Simulation summary

formula & symmetry & case & theory & remark & result & measured \\
\hline
Cd5HgS3TeSe2 & Cm & -1.6% biaxial strain in the (001) plane & r²SCAN & - & calculated E_g (direct) 0.565 eV & - \\
trigonal Al₃NiRh & P3m1 & - & LDA & - & electronic density of states near the Fermi level (within about 0.2 eV) 0.387 states/eV per atom & - \\
monoclinic PdPt₆ & C2/m & - & PBEsol & - & mean atomic volume 15 Å^3/atom & - \\
Sr2CdGeN & P21/m & on the lattice of Sr2ZnGeN & PBEsol & - & electronic density of states near the Fermi level (within about 0.2 eV) 0.426 states/eV per atom; Hill-averaged shear modulus G_H 25.55 GPa; E_VRH 67.84 GPa; ν_VRH 0.328; longitudinal wave speed c_L in a polycrystal 4.257 km/s; transverse wave speed c_T in a polycrystalline solid 2.156 km/s & - \\
KUCuS3 & Cmcm & - & PBEsol & - & density 5.340 g cm⁻³; ⟨d_NN⟩ 2.505 angstrom; lattice parameter a 3.878 angstrom; cell parameter along the b axis 13.88 angstrom; lattice constant c 10.09 angstrom; mean distance between the S site and its first-shell neighbors 2.313 angstrom & a = 3.971, b = 13.894, c = 10.29 Å (293 K, diffraction, on the paper's own axes) \\
orthorhombic Mg₃MnO₄ & Pmmm & - & LDA & - & K_0 174 GPa & - \\
monoclinic ZrTiTe₄ & P2/m & [001] axis strained uniaxially by +2% & LDA & - & electronic density of states near the Fermi level (within about 0.2 eV) 0.351 states/eV per atom; strain energy E_s 2.624 meV/atom; tension-positive uniaxial stress 1.605 GPa & - \\
trigonal CaTiSeO₆ & P312 & - & WC & doubtful: it includes the strain energy of another functional's geometry & formation energy per atom -2.1 eV atom⁻¹ & - \\